- galena (PbS) (Fm-3m): DFT-LDA (remark: doubtful) heat-capacity-weighted average of the mode Grüneisen parameters at 300 K 2.149 [experiment: Grüneisen parameter = 1.94 (derived from expansion, compressibility and heat capacity)]
- Br4 K2 Pd1 (P4/mmm), +1% axial strain in the [001] direction: SCAN average electron effective mass 0.78 m_0
- Ag1 Y1 (R-3m): DFT (PBEsol) V/N 23.0 Å^3/atom [experiment: Ag1 Y1 (Pm-3m): volume = 23.52 Å³/atom (diffraction)]
- rutile-type RuO2, +2% equibiaxial strain in (001): r2SCAN meta-GGA DOS near EF (about ±0.2 eV) 0.551 states/eV per atom, strain-induced change in total energy 11.16 meV atom⁻¹, mean biaxial stress (tension positive) 8.141 GPa